With r²SCAN, we obtain for Al2B2PSbAs2 (P1, triclinic) a theoretical density of 4.186 g/cm³, an average nearest-neighbor distance of 2.195 Å, a lattice parameter a of 7.036 Å, a unit-cell parameter b of 7.353 Å, a lattice constant c of 7.452 Å and an avg. distance from As to its 4 NNs of 2.296 Å. Calculations on Pb2Cl5F (I4mm, tetragonal) with HSE yield a theoretical density of 3.602 g/cm³, an average nearest-neighbor distance of 2.402 Å, a lattice parameter a of 7.458 Å, a lattice constant c of 10.12 Å, a mean nearest-neighbour distance of F of 2.212 Å and a mean nearest-neighbour distance of Cl of 2.508 Å. Calculations on Ca2Ta2Ni11Pd (I4/mmm, tetragonal) with r²SCAN yield a theoretical density of 9.409 g/cm³, an average nearest-neighbor distance of 2.568 Å, a lattice parameter a of 5.335 Å, a lattice constant c of 14.81 Å, an avg. distance from Pd to its 12 NNs of 2.620 Å and an avg. distance from Ni to its 12 NNs of 2.655 Å. Calculations on ZrNb2V3Ir2 (C2, monoclinic) with r²SCAN yield a theoretical density of 10.74 g/cm³, an average nearest-neighbor distance of 2.555 Å, a lattice parameter a of 7.087 Å, a unit-cell parameter b of 7.077 Å, a lattice constant c of 5.019 Å and a lattice angle β of the conventional cell of 90.03 deg. With HSE, we obtain for Na4MoN2S2 (P-1) a theoretical density of 2.517 g/cm³, an average nearest-neighbor distance of 2.226 Å, a lattice parameter a of 6.619 Å, a unit-cell parameter b of 6.650 Å, a lattice constant c of 9.987 Å and a mean nearest-neighbour distance of S of 2.349 Å. Calculations on ordered K2.5Rb0.5AuBr2 (C2, monoclinic) with HSE yield a theoretical density of 3.530 g/cm³, an average nearest-neighbor distance of 3.352 Å, a lattice parameter a of 8.300 Å, a unit-cell parameter b of 14.43 Å, a lattice constant c of 8.299 Å and a lattice angle β of the conventional cell of 109.7 deg. Calculations on Ta7VCr2Rh2 (Cm, monoclinic) with r²SCAN yield a theoretical density of 14.20 g/cm³, an average nearest-neighbor distance of 2.692 Å, a lattice parameter a of 8.870 Å, a unit-cell parameter b of 8.838 Å, a lattice constant c of 5.337 Å and a lattice angle β of the conventional cell of 114.5 deg. With HSE, we obtain for ordered AuInTe1.75Se0.25 (Cm, monoclinic) a theoretical density of 6.615 g/cm³, an average nearest-neighbor distance of 2.606 Å, a lattice parameter a of 14.26 Å, a unit-cell parameter b of 8.833 Å, a lattice constant c of 8.848 Å and a lattice angle β of the conventional cell of 90.43 deg. Calculations on Sc2Se3 (Fddd, orthorhombic) with HSE yield a theoretical density of 4.480 g/cm³, an average nearest-neighbor distance of 2.685 Å, a lattice parameter a of 7.727 Å, a unit-cell parameter b of 10.88 Å, a lattice constant c of 23.06 Å and an avg. distance from Se to its 4 NNs of 2.704 Å. In experiments on it, the density is 4.55 g/cm³ (Sc2S3 type, orthorhombic, 298 K) and a = 7.668, b = 10.846 Å (diffraction cell quoted from ICSD 651804, on the paper's own axes). Calculations on PtCdAg3 (Cm, monoclinic) with r²SCAN yield a theoretical density of 12.17 g/cm³, an average nearest-neighbor distance of 2.846 Å, a lattice parameter a of 9.001 Å, a unit-cell parameter b of 4.150 Å, a lattice constant c of 6.379 Å and a lattice angle β of the conventional cell of 133.7 deg. With HSE, we obtain for ordered Zn0.2Cd0.8S0.8Se0.2 (P1, triclinic) a theoretical density of 4.807 g/cm³, an average nearest-neighbor distance of 2.464 Å, a lattice parameter a of 5.851 Å, a unit-cell parameter b of 7.139 Å, a lattice constant c of 7.157 Å and an avg. distance from Cd to its 4 NNs of 2.569 Å. With HSE, we obtain for ordered AgCd0.5Hg1.5AlS4 (C2, monoclinic) a theoretical density of 5.391 g/cm³, an average nearest-neighbor distance of 2.380 Å, a lattice parameter a of 7.984 Å, a unit-cell parameter b of 12.14 Å, a lattice constant c of 7.881 Å and a lattice angle β of the conventional cell of 89.94 deg. With r²SCAN, we obtain for Zr2Zn3Al2Sn (F222, orthorhombic) a theoretical density of 6.564 g/cm³, an average nearest-neighbor distance of 2.859 Å, a lattice parameter a of 8.233 Å, a unit-cell parameter b of 8.270 Å, a lattice constant c of 16.39 Å and an avg. distance from Al to its 12 NNs of 2.905 Å. Calculations on AgRh3Ni5 (Fmm2, orthorhombic) with r²SCAN yield a theoretical density of 10.41 g/cm³, an average nearest-neighbor distance of 2.518 Å, a lattice parameter a of 3.640 Å, a unit-cell parameter b of 11.18 Å, a lattice constant c of 11.13 Å and an avg. distance from Ni to its 12 NNs of 2.603 Å. With r²SCAN, we obtain for NiTl6 (P4/mmm) a theoretical density of 11.39 g/cm³, an average nearest-neighbor distance of 2.943 Å and an avg. distance from Ni to its 8 NNs of 2.809 Å. Calculations on HfZr2Tl6Ga3 (Fmmm, orthorhombic) with GGA-PBEsol yield a theoretical density of 11.72 g/cm³, an average nearest-neighbor distance of 2.931 Å, a lattice parameter a of 5.881 Å, a unit-cell parameter b of 9.841 Å, a lattice constant c of 17.60 Å and an avg. distance from Zr to its 12 NNs of 3.126 Å.